compound & symmetry & functional & formation energy per atom [eV atom⁻¹] & measured \\
\hline
RuGe & R-3m & PET-OMAD-S (machine-learned potential) & 0.11 & - \\
Sr2IrGa & R3m & HSE & -0.46 & - \\
Hf$_{2}$SnS$_{3}$Se$_{3}$ & R3, No. 146 & DFT-LDA & -1.09 & - \\
LaCoO3 & R-3c & HSE & -2.47 & formation enthalpy -1232 kJ/mol (powder, 298.15 K, acid solution calorimetry) \\